Cu2TlSe2 (I4/mmm): calculated and measured properties

Lattice constant a. Calculations give 3.857 Å with r²SCAN and 3.782 Å with GGA-PBEsol. In the lab it is 3.852 Å (X-ray diffraction) and 3.857 Å.